Calculated properties

- zinc-blende HgSe (#216): r2SCAN meta-GGA V/N 29.7 A^3/atom; vs lab value: volume = 27.98 Å³/atom (diffraction)
- ZrHf₂Ru₃ (#123): r2SCAN+SOC V/N 17.0 A^3/atom
- Rb₂SeI₆ (#225): DFT-LDA V/N 36.2 A^3/atom
- AuInAg2 (P4/mmm): PET-OMat-S (machine-learned potential) V/N 19.3 A^3/atom
- In₂AlN₃ (#164), +2.4% biaxial strain in the (0001) plane: r2SCAN meta-GGA V/N 11.6 A^3/atom
- NaCaClBr₂ (#63): optB86b-vdW V/N 27.3 A^3/atom
- GaBN₂ (#26): DFT-LDA V/N 8.2 A^3/atom
- Zr₂NbMoC₃ (#160): r2SCAN+D3(BJ)+SOC V/N 13.0 A^3/atom
- Tl2O2ClI (Pmm2), +2.4% biaxial strain in the (001) plane: rVV10 V/N 24.7 A^3/atom
- ordered SrS₀.₅Se₀.₅ (#166): r2SCAN meta-GGA V/N 29.3 A^3/atom
- CuInAl3GaS8 (R3m): PBEsol0 V/N 18.2 A^3/atom
- Ac₂O₃ (#164): r2SCAN meta-GGA V/N 18.3 A^3/atom; vs lab value: volume = 18.16 Å³/atom (diffraction)